Ni4RuCo3Si4 in P-1, #2, (100) biaxial strain, ε = +1%; DFT (PBEsol); computed band gap: 0.00 eV
Ti6P2O in C2/m, #12; DFT-LDA; computed band gap: 0.00 eV
Al5Te6 in C2/m, #12, lattice parameters set to In5Te6 values; HSE12s; DOS near EF (about ±0.4 eV): 0.252 states/eV per atom
SnAu2U in R-3m, #166, +2.25% uniaxial deformation along [1-100]; DFT (PBEsol); mean atomic volume: 21.0 Å3/atom [measured: unstrained SnAu2U (Fm-3m): volume = 21.10 Å³/atom (diffraction)]